First-principles data

With r2SCAN, we obtain for Mg₃Pt₂In₂ (No. 166) a V/N of 19 Å3/atom. In the lab, CO2 (Pa-3) shows a volume of 14.82 Å³/atom (150 K, diffraction). With rVV10, we obtain for CO₂-III (remark: doubtful: two programs disagree under rVV10) a V/N of 14 Å3/atom. With PET-OMat-S (machine-learned potential), we obtain for Mo₅Ru₂ (No. 12) a V/N of 15 Å3/atom. Calculations on ScAgCu2F8 (I-4) with r2SCAN+D3(BJ)-ATM yield a V/N of 12 Å3/atom. With PET-OMAD-S (machine-learned potential), we obtain for Cd₂OTe (No. 122) (-1.5% (100) biaxial strain) a V/N of 23 Å3/atom. With HSE06, we obtain for Ti₂Mn₂Pt₂AlGe (No. 115) a V/N of 14 Å3/atom. With PBEsol, we obtain for Ba₄Ge₃O₁₀ (No. 139) a V/N of 13 Å3/atom. With HSEsol, we obtain for MgZr₂Pt₉ (No. 123) (+2% (110) biaxial strain) a V/N of 16 Å3/atom. Experimentally, unstrained TaN (P-6m2) has a volume of 10.78 Å³/atom (diffraction). Calculations on WC-type TaN (-3.6% (101̄0) biaxial strain) with r2SCAN yield a V/N of 10 Å3/atom. In the lab, C10H6Cl2N2S2 (P-1) at ambient pressure shows a volume of 12.72 Å³/atom (153 K, diffraction). With r2SCAN+D3(BJ)-ATM, we obtain for C₁₀H₆Cl₂N₂S₂ (No. 2) (external pressure of 4 GPa) a V/N of 10 Å3/atom. With r2SCAN+rVV10, we obtain for W2Ti3Hf2N7 (R3m) a V/N of 10 Å3/atom. Calculations on CsICl₆ (No. 148) with PET-MAD-S 1.6 (machine-learned potential) yield a V/N of 32 Å3/atom. Calculations on Pt5PdS12 (C2/m) (+1.6% uniaxial strain along [100]) with rev-vdW-DF2 yield a V/N of 19 Å3/atom. Measurements on CuAlSe2 (I-42d) find a volume of 21.54 Å³/atom (diffraction). With r2SCAN, we obtain for CuAlSe₂ (No. 25) a V/N of 22 Å3/atom. With r2SCAN, we obtain for InGaWO₆ (No. 163) a V/N of 11 Å3/atom. Measurements on C10H12N2O8S2 (P-1) find a volume of 10.53 Å³/atom (diffraction). With rVV10, we obtain for C₁₀H₁₂N₂O₈S₂ (No. 2) a V/N of 10 Å3/atom. With TM, we obtain for Al6NP4As (P3m1) a V/N of 19 Å3/atom. Calculations on Ba₃ZnAs₂O (No. 123) (external pressure of 0.5 GPa) with r2SCAN yield a V/N of 33 Å3/atom. Calculations on TiBrI2 (Ama2) (+3% uniaxial strain along [010]) with rVV10 (remark: doubtful) yield a V/N of 34 Å3/atom. With GAM, we obtain for MnAlSn (No. 129) (parallel spins) (remark: doubtful) a V/N of 18 Å3/atom. Measurements on CaAu2 (Imma) find a volume of 21.88 Å³/atom (diffraction). With r2SCAN, we obtain for CaAu₂ (No. 191) a V/N of 23 Å3/atom. Calculations on Au4AgIn (Cmmm) with PBEsol yield a V/N of 18 Å3/atom. With PET-OMAD-S (machine-learned potential), we obtain for SnPtS₂Te₂ (No. 44) (+1% uniaxial strain parallel to [010]) a V/N of 26 Å3/atom. With MACE-MPA-0+D3(BJ) (machine-learned potential), we obtain for HgAlInSe₂Te₂ (No. 5) a V/N of 30 Å3/atom. With PET-OMat-S (machine-learned potential), we obtain for Ag₆Cu₂Zn (No. 69) a V/N of 16 Å3/atom. Calculations on Hf₅TaVC₃ (No. 156) (external pressure of 1.5 GPa) with r2SCAN yield a V/N of 16 Å3/atom. Calculations on InGa₄Al₂Sb₇ (No. 160) with r2SCAN yield a V/N of 30 Å3/atom. With MACE-MPA-0 (machine-learned potential), we obtain for Cd₅Mg₃S₇Te (No. 8) a V/N of 26 Å3/atom. Calculations on Sn₃NbS₃Se₅ (No. 156) with rev-vdW-DF2 yield a V/N of 24 Å3/atom. Calculations on cubic Pt₃Al (-1.6% (110) biaxial strain) with SevenNet-0 (machine-learned potential) yield a V/N of 15 Å3/atom. Calculations on AlB₄NSb₄ (No. 160) (external pressure of 5 GPa) with SG4 (remark: doubtful: it relaxed to a cell whose proportions differ from the given one's by over 8%) yield a V/N of 16 Å3/atom. Calculations on ScNiBi₂ (No. 129) (external pressure of 1 GPa) with PBEsol yield a V/N of 21 Å3/atom.